Calculations on Hg4Mg2Te3Se3 (P1, triclinic) with HSE06 yield an average distance between Se and its 4 nearest neighbours of 2.671 angstrom. With r2SCAN, we obtain for MgCaC3 (Pmn21, orthorhombic) a theoretical bandgap energy of 1.5 eV. Calculations on W5Nb2 (R-3m, rhombohedral) ((0001) in-plane biaxial strain of +0.5%) with HSE06 (remark: doubtful: differences from other cells or methods may come from unequal k-meshes, smearings or other settings) yield an average in-plane stress (σxx + σyy)/2 (tensile > 0) of 1.635 GPa. With OFR2, we obtain for Sn2Pt5 (P4/mmm, tetragonal) a density of states within about 0.2 eV of the Fermi energy of 0.204 states/eV per atom. With HLE16, we obtain for Sr2BaO3 (P-3m1, trigonal) a me* of 0.71 m0. Calculations on GaZr2C (P63/mmc, hexagonal) with HISS yield a theoretical bandgap energy of 0.0 eV. With PET-OMAD-S (machine-learned potential), we obtain for ZnMgSi (F-43m, cubic) a formation energy of 0.0 eV per atom. Calculations on Co6In2CN (Fm-3m) with AM05 yield a volume per atom of 11 Å3/atom. Calculations on Fr2CaH4 (I4/mmm) with PBEsol yield a formation energy of -0.3 eV per atom. With PBEsol, we obtain for BSi2P (I-42d, tetragonal) a formation energy of -0.2 eV per atom. Calculations on AgCaAs (F-43m, cubic) with r²SCAN+D3(BJ) yield a volume per atom of 23 Å3/atom. Measurements on AgCaAs (P-62m) find a volume of 21.32 Å³/atom (diffraction). Calculations on Au4Rb4Se2TeS (Imm2, orthorhombic) with vdW-DF3-opt1 yield a formation energy of -0.7 eV per atom. With HSE06, we obtain for Mn2La2O3Te2 (I4/mmm, tetragonal) ((100) in-plane biaxial strain of -2.4%) (remark: without LO-TO splitting) an ω_max(Γ) of 470 cm-1. Calculations on InNiSn (F-43m) with PBEsol yield a formation energy of -0.2 eV per atom. Calculations on ordered AlAs0.8Sb0.2 (I-4m2, tetragonal) (uniaxial [001] strain of +0.5%) with GFN1-xTB (tight binding) yield a strain energy per atom of 0.076 meV/atom and a σ (uniaxial, tension positive) of 0.219 GPa. With PET-OMAD-S (machine-learned potential), we obtain for SnCs2Cl4IBr (I4mm, tetragonal) a formation energy of -1.5 eV per atom.